C1 Pb1 Sc3 in Pm3̄m, at the lattice parameters of Sc₃BPb / PBEsol / density of states within about 0.2 eV of the Fermi energy: 0.557 states/eV per atom
C54 titanium disilicide in Fddd / HISS / density of states within about 0.2 eV of the Fermi energy: 0.257 states/eV per atom
rock-salt ScS in Fm-3m / revTPSS / volume per atom: 18 Å3/atom [measured: volume = 17.23 Å³/atom (diffraction)]
Cu2 Te4 V1 Y1 in P2/m / PET-OMat-S (machine-learned potential) / Voigt–Reuss–Hill shear modulus: 16.10 GPa / VRH-averaged elastic modulus E: 43.02 GPa / Poisson's ratio (Hill): 0.336 / longitudinal acoustic velocity (polycrystalline average): 3.298 km/s / isotropic aggregate V_S: 1.639 km/s / Debye temperature Θ_D from the average sound velocity: 182.7 K
FrLaO2 in P63/mmc / SG4 / average electronic part of the relative permittivity: 4.446 / long-wavelength refractive index n_∞ averaged over polarisation directions: 2.109 / birefringence (n_e − n_o): -0.071
Ag3 La4 Zn1 in P4/mmm, pressurized to 2 GPa / r²SCAN / cell length a: 3.768 Å / c: 14.92 Å / D_calc: 7.404 g/cc / average nearest-neighbour interatomic distance: 3.239 Å / smallest first-neighbour distance of lanthanum: 3.200 Å / distance from La to its farthest first-shell neighbor: 3.797 Å
CaZnGeH in P4/nmm / PBEsol / volume per atom: 16 Å3/atom
SrTiPt2Al in I-4m2 / rVV10 / density of states within about 0.2 eV of the Fermi energy: 1.082 states/eV per atom
δ′-NbN in P63/mmc, +1.6% uniaxial strain along [0001], other dimensions held / SevenNet-l3i5 (machine-learned potential) / strain energy: 4.543 meV/atom / uniaxial normal stress (compression negative): 8.544 GPa
Ag2 Na2 Se1 Te1 in P6̄m2 / PET-OMAD-S (machine-learned potential) / Voigt–Reuss–Hill shear modulus: 13.64 GPa / VRH-averaged elastic modulus E: 36.11 GPa / elastic tensor component C11: 94.74 GPa / elastic tensor component C12: 57.58 GPa / elastic tensor component C13: 20.08 GPa / elastic tensor component C33: 22.99 GPa
Rb2WOCl5 in I4mm, +1.5% uniaxial strain along [001] / MS-PBEl / calculated band-gap energy: 0.0 eV
B2 Ba1 Mg1 S6 Sr1 in Cm, -1% (100) biaxial strain / r²SCAN / cell length a: 11.31 Å / lattice parameter b: 6.340 Å / c: 7.502 Å / D_calc: 3.231 g/cc / average nearest-neighbour interatomic distance: 2.114 Å / smallest first-neighbour distance of boron: 1.799 Å